At the SevenNet-0 (machine-learned potential) level, MgBe₂ZnS₄ (space group P4̄2m) shows a lowest optical phonon at the zone centre (negative if imaginary) of 109.9 cm⁻¹.

According to MACE-MPA-0 (machine-learned potential), Ba2N2Te (space group C2/m) has a volume of 29.4 Å³/atom.

At the PBEsol level, MoSi₂C₃ (space group P6₃mc) shows a density of states within about 0.4 eV of the Fermi level of 0.305 states/eV per atom, a shear modulus (Hill average) of 131.0 GPa, a Young's modulus (Hill average) of 329.2 GPa, an elastic constant C11 of 422.1 GPa, an elastic constant C12 of 142.2 GPa and an elastic constant C13 of 99.73 GPa.

According to HSE06, Sr₂PtRh₃ (space group R3̄m) has a lowest optical phonon at the zone centre (negative if imaginary) of 100.7 cm⁻¹.

Experimentally, unstrained MgSiAs2 (I-42d) has a band gap of 1.83 eV. At the LDA level, chalcopyrite MgSiAs2 (space group I-42d) (-3% biaxial strain in the (110) plane) shows a theoretical band gap of 0.77 eV.

At the Stillinger-Weber (force field) level, CdZn₇S₆Se₂ (space group P3m1) shows a lowest optical phonon at the zone centre (negative if imaginary) of 31.39 cm⁻¹.

According to vdW-DF3-opt1, Al₃AsSb₂ (space group P6₃mc) (remark: doubtful: the gap is so narrow that the bands may be inverted) has a hole mass (harmonic mean over directions) of 0.200 m_e.

At the PBEsol level, DyYTi₄Co₄ (space group Cmmm) shows a density of 6.916 g/cm³, a mean distance to the nearest neighbour of 2.493 Å, a lattice constant a of 5.780 Å, a lattice constant b of 9.742 Å, a lattice constant c of 5.788 Å and a mean distance from Y to its 16 nearest neighbours of 3.142 Å.

According to HISS+SOC, SrPd (space group R-3m) (on the lattice of SrCu) has a density of states within about 0.2 eV of the Fermi level of 0.563 states/eV per atom and a mean Fermi velocity of 3.517 10⁵ m/s.

At the DSH level, Rb₃LaBr₆ (space group R3̄) shows a theoretical band gap of 7.81 eV.

According to r2SCAN, WMo (space group R3) has a density of states within about 0.2 eV of the Fermi level of 0.381 states/eV per atom.

According to r2SCAN, Co₂Fe₇ (space group P3̄1m) (remark: doubtful: the cells may be in different spin or electronic states, so their differences needn't come from the stated change) has a volume of 9.9 Å³/atom.

At the PET-OMAD-S (machine-learned potential) level, CdIn₂SiAs₄ (space group I4̄2m) shows an elastic constant C44 of 35.90 GPa, a Poisson's ratio (Hill average) of 0.297, a longitudinal speed of sound in a polycrystal of 4.189 km/s, a transverse speed of sound in a polycrystal of 2.252 km/s and an elastic Debye temperature of 252.9 K.

At the HISS+SOC level, RbCaSbBr₆ (space group P312) shows a theoretical smallest direct gap of 3.830 eV, a shear modulus (Hill average) of 4.36 GPa, a Young's modulus (Hill average) of 11.55 GPa, an elastic constant C11 of 23.00 GPa, an elastic constant C12 of 13.24 GPa and an elastic constant C13 of 7.58 GPa.

At the PBEsol level, InGa (space group P4/mmm) shows a volume of 21.7 Å³/atom.

According to PBEsol, VAl (space group Cmmm) (remark: without LO-TO splitting) has a highest zone-center phonon frequency of 337 cm-1.

In the lab, Mg3BN3 (P63/mmc) shows a = 3.545, c = 16.035 Å (diffraction) and a density of 2.4 g/cm³ (hexagonal, Mg3BN3(I), low-pressure phase, calculated from lattice parameters). According to r2SCAN, Mg3BN3 (space group P63/mmc) has a lattice constant a of 3.535 Å, a lattice constant c of 16.00 Å, a density of 2.411 g/cm³, a mean distance to the nearest neighbour of 1.739 Å, a shortest distance from N to its first shell of neighbours of 1.339 Å and a longest distance from N to its first shell of neighbours of 2.041 Å.

At the PBEsol level, In2Al2PBi3 (space group P-4m2) shows a bulk modulus of 45 GPa.

According to LDA, FeCoGe4 (space group Cmmm) has a net magnetic moment of 0.04 μB/atom.

At the HSE06 level, CaMgGe (space group P6₃/mmc) (remark: without LO-TO splitting) shows a highest zone-center phonon frequency of 306 cm-1.

At the MACE-MPA-0 (machine-learned potential) level, Sr₂PdAl₂Ga (space group P6̄m2) shows a volume of 26.3 Å³/atom.

According to MACE-MPA-0 (machine-learned potential), Zn₂STe (space group P3m1) (+3% uniaxial strain parallel to [112̄0]) (remark: without LO-TO splitting) has a highest zone-center phonon frequency of 285 cm-1.

At the PET-MAD-S 1.6 (machine-learned potential) level, KLaTe2 (space group R3m) shows a bulk modulus of 25 GPa.

According to LDA, CaZnPb (space group P6₃mc) (0.5 GPa) (remark: without LO-TO splitting) has a highest zone-center phonon frequency of 224 cm-1.